DFT results

Compound  Space group  Case  Method  Atomic volume [Å³/atom]  measured
beta-Li3TaO4  C2/c  +2% uniaxial strain along [001]  PBEsol  9.4  unstrained Li3TaO4 (C2/c): volume = 9.43 Å³/atom (293 K, diffraction)
SrMnWO6  P312  -  r²SCAN+rVV10  13.1  -
LiNbO3-type MgTiO3  R3c  -  SevenNet-0 (machine-learned potential)  10.6  MgTiO3 (R-3): volume = 10.25 Å³/atom (diffraction)
NbPt6Sn  P4/mmm  -  SCAN+rVV10  15.5  -
tetragonal tungsten bronze K3Li2Nb5O15  P4/mbm  +1.5% biaxial strain in the (110) plane  PET-OMat-S+D3(BJ) (machine-learned potential)  13.4  -
rhombohedral In2Ga3P4Sb  R3m  -4.5% uniaxial strain along [11-20]  PBEsol  23.3  -
monoclinic potassium thallium indium chloride (K4TlInCl6)  C2/m  +1.5% biaxial strain in the (010) plane  HSE06  33.3  -
tetragonal Co2PdGeSi2  P4/mmm  at 12 GPa  optB86b-vdW  11.7  -
MgHf2Pt4Zn  R-3m  +1.2% uniaxial strain along [0001]  HSE06  16.8  -
PbCd3S3Te  R3m  -  MACE-MPA-0 (machine-learned potential)  30.3  -
tetragonal cadmium mercury titanium selenide (CdHgTiSe4)  I-4  -  TM  26.8  -
orthorhombic cesium potassium hafnium sulfide (Cs2K2HfS4)  C222  -  PBEsol  43.8  -
triclinic CuAlSSe  P1  P1 order with 58% unlike pairs  HSE06  20.2  -
Ba3Al2In4  C2/m  at 1.5 GPa  r2SCAN  31.2  -
VHf2TaSi4  Pmmm  at 3 GPa  PET-MAD-S 1.6 (machine-learned potential)  15.5  -
BeHg3S4  I-42m  -  PBEsol  22.0  -